1. tetragonal Li₄PbSe₂I₂ [#123]: PET-MAD-S 1.6 (machine-learned potential) elastic stiffness coefficient c44 11.23 GPa, Poisson's ratio (Voigt–Reuss–Hill average) 0.288, vL (polycrystal) 3.080 km/s, transverse elastic wave velocity in the polycrystal 1.680 km/s, Debye temperature from elastic constants 184.2 K
2. monoclinic MgZnO₂ [#8], -0.75% [100] uniaxial strain: GGA-PBE theoretical smallest direct gap 1.887 eV [measured: MgZnO2 (alloy, P63mc): band gap 4.5 eV (film)]
3. tetragonal Sn₂HfTiO₆ [#123]: RPBE theoretical band-gap energy 1.21 eV
4. LiBiSe2 [R-3m]: GGA-PBE electron effective mass m* 0.18 m_0